crystal	symmetry	case	theory	calculated band gap [eV]	expt.
KLuS2	R-3m	on the lattice of KInS2	WC	2.0	KLuS2 (R-3m): optical gap = 4.03 eV (at room temperature, by photoluminescence excitation, on Eu-doped single-crystalline platelets)
Ag1 Cd1 Cu1 Ge1 S4	I-4, no. 82	on the lattice of AgCuCdSiS4	HLE17	1.3	-
Au4 Ti1	I4/m, no. 87	-	HISS	0.0	-
Ti2WAl3	R-3m	-	r2SCAN+SOC	0.0	-
Cd3 Se1 Te2	Cm, no. 8	-	r2SCAN0	2.2	-
Al4P2AsSb	R3m	-	r2SCAN0	1.7	-
Mn1 Ni2 Sc2 Sn1	P-3m1, no. 164	-	v2-sregTM	0.0	-
Al3 Co2 Ru1	P4/mmm, no. 123	-	AM05	0.0	-
In5 Ru1 Y1	P4/mmm, no. 123	-	HISS+SOC	0.0	-
F2 Hg1	Pnma, no. 62	+1% uniaxial strain along [100]	GLLB-SC	2.9	-
Cu2 In1 O4 Y1	R-3m, no. 166	2 + 2 superlattice	HSE06	1.8	-
Cd1 Na1 O2 Rb1	C2/m, no. 12	-	GGA-PBEsol	1.0	-
Hf2 Si6 W1	C222, no. 21	-	HISS	0.0	-
Ge1 O3 Zn1	Amm2, no. 38	-	evGW0@r2SCAN	4.5	-
ordered HfSe$_{1.75}$S$_{0.25}$	Cm, no. 8	-	DD-r2SCANH+SOC	1.1	-
ordered Sn$_{0.5}$Ge$_{0.5}$	F-43m, no. 216	-0.75% biaxial strain in the (110) plane	r²SCAN	0.0	-
Ag4 Au4 Ge1	I4/mmm, no. 139	-	HSE06	0.0	-
Ba1 Cd2 P2	I4/mmm, no. 139	-	HSE06	0.7	Ba1 Cd2 P2 (P-3m1): band gap = 1.46 eV (powder, photoluminescence)
K3 O4 Sr2 Tl1	Cm, no. 8	-	HLE16	2.5	-
As1 Be1 Li1	P4/nmm, no. 129	-1.5% biaxial strain in the (100) plane	WC	0.9	-
Cd3 S2 Se2 Zn1	Cm, no. 8	-	r²SCAN	1.4	-
ordered Mg$_{0.75}$Zn$_{0.25}$O	C2/m, no. 12	-	HSEsol	5.0	-
Al2 Ca1 O8 Si2	P-3, no. 147	-	evGW0@r2SCAN	8.4	-
Hf6Nb2CrIn3	Cmmm	-	PBEsol+DMFT	0.0	-